Calculated properties

Q: What does rev-vdW-DF2 give for Ca3SO6 (No. 11)?
A: The electron band mass is 0.53 m₀.

Task: estimate the AM05 result for FeCu2SSe2 (No. 156) (+2% [11-20] uniaxial strain).
Answer: near-Fermi-level density of states (DOS, window half-width ≈ 0.4 eV) 0.528 states/eV per atom, spin polarisation near the Fermi level -14.28 % and max. atomic spin moment ms 2.609 Bohr magnetons

Q: What does r2SCAN give for CaTiO3 (R-3)?
A: The static dielectric constant κ is 18.1.
Measurements on CaTiO3 (Pnma) find a static permittivity of 160 (ceramic, microwave frequency).

Q: What does PBEsol0 give for 1T-HfSe2 (-1.5% [11-20] uniaxial strain, lateral dimensions fixed)?
A: The computed minimum direct band gap is 2.700 eV.
Experiment gives unstrained HfSe2 (1T, P-3m1) a smallest direct gap of 2.02 eV (reflectivity).

Task: estimate the r2SCAN result for NaAsSe2 (R-3m).
Answer: E_form -0.58 eV atom⁻¹

Task: estimate the PBE result for ordered Ba0.25Sr0.75Pb (No. 8) (-1% equibiaxial strain in (001)).
Answer: volume 38.2 Å^3/atom

Q: What does PBEsol give for an atomically thin sheet of Ge2TeS2Se (remark: doubtful)?
A: The near-Fermi-level density of states (DOS, window half-width ≈ 0.2 eV) is 0.308 states/eV per atom.

Task: estimate the MACE-MPA-0 (machine-learned potential) result for Ga3Sb2As (No. 156) (-0.75% equibiaxial strain in (0001)).
Answer: volume 27.5 Å^3/atom